Simulation summary

tetragonal Ni2CuAl (I-4m2) / DFT (PBEsol) / DOS near E_F (about ±0.2 eV): 0.512 states/eV per atom / ⟨v_F⟩: 4.768 10⁵ m/s
(001) monoclinic Rb2TiBr4I2 surface (C2/m), 12.4 Å slab / DFT (r2SCAN) / CBM depth below vacuum: 4.62 eV
Cs2NbClI5 (I4mm) / r²SCAN+SOC (remark: doubtful: it includes the strain energy of another functional's geometry) / heat of formation: -1.39 eV atom⁻¹
Zr4NbPd3 (P4/mmm), (110) surface, 9.6 Å film / hybrid DFT (HSE06) (remark: doubtful: it includes the strain energy of another functional's geometry) / specific surface energy: 1.64 J/m²
post-perovskite MgGeO3 (Cmcm), As substituting for Ge, 1 in 6 / rSCAN / calculated largest E_g near the Fermi energy: 2.182 eV / calculated occupied-unoccupied gap: 0.000 eV; vs measured: undoped MgGeO3 (Pbca): optical gap 5.68 eV (polycrystal, 295 K, diffuse reflectance)
tetragonal Rb2TeO2F4 (I4/m), substitutional Ba on the Rb site, 1/8 substitution / GAM / calculated largest E_g near the Fermi energy: 2.919 eV / calculated occupied-unoccupied gap: 0.000 eV
monoclinic CaLa2Ni4Ga2 (C2/m) / N12 (remark: doubtful: it includes the strain energy of another functional's geometry) / heat of formation: -0.49 eV atom⁻¹
trigonal CrFe3Sb4 (P-3m1), substitutional Bi on the Sb site (next to 3 Cr and 3 Fe), 1/16 substitution / DFT (r2SCAN) / lattice constant a: 4.098 angstrom / unit-cell parameter c: 10.83 angstrom / ⟨d⟩ from the doped site to its 6 NNs: 2.833 angstrom / relative change in mean atomic volume: 0.087 %